First-principles data

| crystal | space group | case | method | remark | result | measured |
|---|---|---|---|---|---|---|
| In2SSe2 | C2/m | sheet, 2 layers | HISS | - | theoretical minimum direct band gap 2.600 eV; directionally averaged hole effective mass (harmonic mean) 0.319 m0 | - |
| CoSn₄ intermetallic | I4₁/acd, no. 142 | (110) slab, 4.3 Å film | r2SCAN | - | γ_surf 0.65 J/m² | - |
| LiInF3 | P-1 | - | HSE06 | - | average electron effective mass 0.82 m0 | - |
| tin silicide (SnSi₂) | P2/m, no. 10 | substitutional aluminum impurity at the silicon site (site 2 of 4), 1 in 16 | PET-OMat-S (machine-learned potential) | - | substitutional energy -0.30 eV | - |
| RbAuSeS₂(010) surface | C2/c, no. 15 | 12.4 Å film | PET-MAD-S 1.6+D3(BJ) (machine-learned potential) | - | γ_surf 0.22 J/m² | - |
| HfZrTiPdNi₃As₄ | P1, no. 1 | - | LDA | - | theoretical HOMO-LUMO energy gap ΔEHL 0.000 eV | - |
| Sr₂RuGa intermetallic | R3m, no. 160 | - | r²SCAN+D3(BJ)-ATM | - | electronic DOS in a window of about ±0.4 eV centered on the Fermi energy 0.652 states/eV per atom | - |
| Hf₂AsP | R3m, no. 160 | substitutional scandium impurity at the hafnium site (site 2 of 2), 1 in 26 | PET-OMat-S (machine-learned potential) | - | substitutional energy -0.36 eV | - |
| ZrTi₂SiO₈(100) surface | Cmmm, no. 65 | 9.5 Å film | N12 | - | electron affinity (EA) 5.29 eV | - |
| Fe₄Pt₃Pd₂ intermetallic | C2/m, no. 12 | - | BEEF-vdW | doubtful: it includes the strain energy of another functional's geometry | formation energy -0.14 eV per atom | - |
| MnAu2Ga | Fm-3m | (110) surface, 4.5 Å film | WC | - | total magnetic moment per atom 1.13 μB per atom | - |
| MgSc₃Ni₂ intermetallic | P4/mmm, no. 123 | (101) slab, 9.1 Å film | HSE06 | doubtful: it includes the strain energy of another functional's geometry | γ_surf 1.57 J/m² | - |
| thallium cadmium zirconium fluoride (TlCdZrF₇) | Cmcm, no. 63 | neutral fluorine monovacancy (site 4 of 4), 40-atom cell, from the pure elements | r²SCAN+rVV10 | doubtful: it includes the strain energy of another functional's geometry | E_form 5.74 eV | - |
| Pd₃Ag intermetallic | P6₃/mmc, no. 194 | (0001) slab, 9.1 Å film | PBEsol | - | γ_surf 1.43 J/m² | - |
| FrIBrCl | R3m, no. 160 | neutral interstitial fluorine, 32-atom cell, from the pure elements | PBEsol | - | E_form -0.79 eV | - |
| Mg3Zr2Ga3 | Pmmm | Li substituting for Mg (site 1 of 3), 1 in 12 | PBEsol | - | electronic DOS in a window of about ±0.4 eV centered on the Fermi energy 0.352 states/eV per atom | - |
| LaCe2Fe3Ge9 | Fmm2 | - | PBEsol | - | formation energy -0.58 eV per atom | - |
| La2FeSnO6 | R-3 | (11-20) surface, 11.6 Å film | r²SCAN+rVV10 | not the ground state | E_vac − E_VBM 5.10 eV | - |
| MgGa₂SiN₄(100) surface | I4̄2m, no. 121 | 9.1 Å film | PBEsol+D3(BJ) | - | E_vac − E_VBM 5.76 eV | - |
| Ti₃Ni intermetallic | - | (001) thin film, about 8 Å thick | PBEsol | - | E_vac − EF 4.04 eV | - |
| RbIrPoO₆ | P312, no. 149 | - | r2SCAN | doubtful | average electron effective mass 1.19 m0 | - |
| SnGe₂Si₃N₈ | R3̄m, no. 166 | substitutional oxygen impurity at the nitrogen site (next to 1 Ge and 3 Si), 1 in 16 | GAM | doubtful: it includes the strain energy of another functional's geometry | substitutional energy -1.80 eV | - |
| 2H-barium nickelate | P6₃/mmc, no. 194 | - | HISS+SOC | - | volume per atom 13.0 Å³ per atom | volume 13.20 Å³/atom (diffraction) |
| strontium orthostannate (Sr₂SnO₄) | Cmce, no. 64 | substitutional tantalum impurity at the tin site, 1 in 4 | r2SCAN | - | substitutional energy -2.61 eV | - |
| TeSO₄(010) surface | Ima2, no. 46 | 12.3 Å film | BEEF-vdW | - | E_vac − E_VBM 7.46 eV | - |
| zinc tantalate (ZnTa₂O₆) | C2/m, no. 12 | - | r2SCAN | - | volume per atom 12.3 Å³ per atom | ZnTa2O6 (Pbcn): volume 11.32 Å³/atom (diffraction) |
| ytterbium nickel phosphide (YbNi₄P₂) | P4₂/mnm, no. 136 | (001) slab, 5.3 Å film | r²SCAN+rVV10 | - | E_vac − EF 4.04 eV | - |
| IrRhNi₂ intermetallic | P4mm, no. 99 | - | r2SCAN | - | electronic DOS in a window of about ±0.4 eV centered on the Fermi energy 1.296 states/eV per atom; spin polarisation of the electronic states near the Fermi level -25.55 %; max. atomic spin moment ms 0.824 μB | - |
| cerium niobate (CeNbO₄) | C2/c, no. 15 | (010) slab, 5.6 Å film | PBEsol | - | E_vac − EF 3.81 eV | - |
| lead manganese bromide (PbMnBr₄) | P2/m, no. 10 | two-dimensional crystal, 2 layers | LDA | - | electron affinity (EA) 4.24 eV | - |
| MoVSe₂Te₂ | Pm, no. 6 | two-dimensional crystal, 2 layers | r2SCAN | - | total magnetic moment per atom 0.14 μB per atom | - |
| La₈Ir₅Ni intermetallic | I4̄, no. 82 | - | r2SCAN | - | a 8.982 Å; cell parameter along the c axis 8.984 Å | - |